Calculated properties

When Cs2HgSe8Sn3 (P212121, #19) (using the r2SCAN-rVV10 relaxed structure) is calculated with r2SCAN0, the calculated band gap is 2.73 eV. In the lab, it shows a band gap of 1.96 eV (orthorhombic).
We ran B3LYP on monazite O4PSm (remark: 4f levels left out) and found that its calculated band gap is 7.77 eV.
We ran MS2 on Ag2CrO4 (Pnma, #62) and found that its calculated band gap is 1.35 eV. Experimentally, Ag2CrO4 (Pnma) has a band gap of 1.74 eV (orthorhombic, powder, UV-vis diffuse reflectance).
When paramelaconite (Cu4O3) (r²SCAN-relaxed geometry) is calculated with CAM-B3LYP, the calculated band gap is 5.70 eV. In experiments on Cu4O3 (I41/amd), the band gap is 1.5 eV (film, optical absorption).
When Cs3As (P63cm) is calculated with PBE0, the calculated band gap is 1.04 eV.
When marcasite-type As2Ru (r²SCAN-relaxed geometry) is calculated with CAM-B3LYP, the calculated band gap is 3.33 eV. Measurements on it find an optical gap of 0.8 eV (300 K, direct, approximate).
We ran MS2 on rock-salt CaSe (Fm-3m, #225) and found that its calculated band gap is 2.51 eV. Experimentally, it has a band gap of 3.85 eV.
We ran HSE on rock-salt FK and found that its calculated band gap is 8.09 eV. As measured, it has a band gap of 10.7 eV (rocksalt).
When Cs5P5Se12 (P-4, #81) is calculated with r2SCAN+D4, the calculated band gap is 1.77 eV. Experiment gives it an optical gap of 2.17 eV (approximate, absorption edge).
We ran HSEsol on CdGeLi2S4 (Pmn21, #31) and found that its calculated band gap is 3.45 eV. Experimentally, it has an optical gap of 3.1 eV (at an unstated temperature, by diffuse reflectance).
When spinel Ga2O4Zn (r²SCAN-relaxed geometry) is calculated with HSE06 with spin-orbit coupling, the calculated band gap is 4.40 eV.
When CeNaP2Se6 (P21/c, #14) (using the r2SCAN-rVV10 relaxed structure) is calculated with r2SCAN0, the calculated band gap is 3.82 eV.
When AsI3 (R-3, #148) is calculated with PBE0, the calculated band gap is 3.85 eV. In the lab, it shows a band gap of 2.08 eV (293 K, indirect, optical absorption).
We ran G₀W₀@HSE06 on ISbSe (Pnma, #62) (using the r2SCAN-rVV10 relaxed structure) and found that its calculated band gap is 2.29 eV. As measured, ISbSe (Pnma) has an optical gap of 1.63 eV (optical absorption).
We ran r2SCANh on I6Pb5S2 (C2/m, #12) and found that its calculated band gap is 2.65 eV. In experiments on I6Pb5S2 (C2/m), the optical gap is 2.0 eV (single crystal, 298 K, approximate value, reflectance).
When rhombohedral AlLaO3 is calculated with HSEsol, the calculated band gap is 5.38 eV. In the lab, it shows a band gap of 5.6 eV (perovskite).